[r²SCAN] magnesium gold protactinium oxide Mg2Au3PaO6 [C2/m]: volume per atom = 14.1 Å^3/atom
[vdW-DF-cx] lithium titanium sulfide LiTi2S4 [P3m1]: volume per atom = 17.0 Å^3/atom
[r²SCAN] HfNiP [Pnma]: volume per atom = 13.7 Å^3/atom
[r²SCAN] PtB (platinum monoboride) [Cmcm]: volume per atom = 10.8 Å^3/atom; vs lab value: PtB (P63/mmc): volume 9.91 Å³/atom (diffraction)
[r2SCAN+rVV10] thorium tin iodide ThSnI6 [P-31c]: volume per atom = 43.4 Å^3/atom
[GGA-PBE] rock-salt thorium mononitride: volume per atom = 17.3 Å^3/atom; vs lab value: volume 17.07 Å³/atom (diffraction)
[r²SCAN] Ra3AuH5 [P63/mmc]: volume per atom = 22.2 Å^3/atom
[r²SCAN] PrMg2 [Fd-3m]: volume per atom = 27.5 Å^3/atom; vs lab value: volume 27.33 Å³/atom (diffraction)
[r²SCAN] Y2AsO2 [Cmce]: volume per atom = 19.0 Å^3/atom
[r2SCAN+rVV10] strontium palladium germanide SrPd2Ge2 [I4/mmm]: volume per atom = 19.6 Å^3/atom
[r2SCAN+rVV10] potassium rhodium phosphide KRh2P2 [I4/mmm]: volume per atom = 19.6 Å^3/atom; vs lab value: volume 19.59 Å³/atom (diffraction)
[HSE06+D3] Tl2Cu2GeS4 [C2]: volume per atom = 20.4 Å^3/atom
[r²SCAN] monazite-type bismuth(III) phosphate: volume per atom = 12.4 Å^3/atom; vs lab value: BiPO4 (P21/m): volume 13.44 Å³/atom (diffraction)
[GGA-PBE] Th-Tc compound ThTc2 [R-3m]: volume per atom = 19.6 Å^3/atom
[rev-vdW-DF2] lead actinium iodide PbAc2I2 [P-3m1]: volume per atom = 44.0 Å^3/atom
[r²SCAN] CsLa5H5S4 [R3m]: volume per atom = 21.8 Å^3/atom
[r²SCAN] rubidium beryllium oxide Rb2BeO2 [P2_1/c]: volume per atom = 18.1 Å^3/atom
[r²SCAN] gallium hafnium nitride GaHf2N3 [R-3m]: volume per atom = 13.3 Å^3/atom
[r²SCAN] K2Tl10U3O15 [C2/m]: volume per atom = 19.8 Å^3/atom
[GGA-PBE] Th-Pt-Cu-Sn compound Th2PtCu3Sn4 [P-4m2]: volume per atom = 21.6 Å^3/atom
[r²SCAN] praseodymium zirconium nitride PrZrN2 [R-3m]: volume per atom = 14.4 Å^3/atom
[r²SCAN] AlOF [Pmn21]: volume per atom = 9.3 Å^3/atom
[r2SCAN+rVV10] PbSn2O6 [P-31m]: volume per atom = 12.5 Å^3/atom
[rev-vdW-DF2] 6R-tantalum(IV) sulfide: volume per atom = 19.2 Å^3/atom; vs lab value: TaS2 (Fmm2): volume 35.06 Å³/atom (diffraction)
[r²SCAN] KVO3·H2O [P2_1/m]: volume per atom = 12.9 Å^3/atom
[GGA-PBE] Y-Co-In compound YCo4In [F-43m]: volume per atom = 14.7 Å^3/atom
[r²SCAN] titanium tungsten osmium nitride TiW2Os3N2 [P-3m1]: volume per atom = 12.2 Å^3/atom
[r²SCAN] lutetium nickel gallium germanide LuNiGaGe2 [Cmmm]: volume per atom = 17.4 Å^3/atom
[r²SCAN] SrIr2Al4 [I4/mcm]: volume per atom = 17.5 Å^3/atom
[r²SCAN] thorium ruthenium phosphide ThRuP [I4_1md]: volume per atom = 19.8 Å^3/atom
[r²SCAN] magnesium niobium nitride Mg2NbN3 [Immm]: volume per atom = 10.3 Å^3/atom
[r2SCAN+rVV10] Mg3PCl3 [Pm-3m]: volume per atom = 20.0 Å^3/atom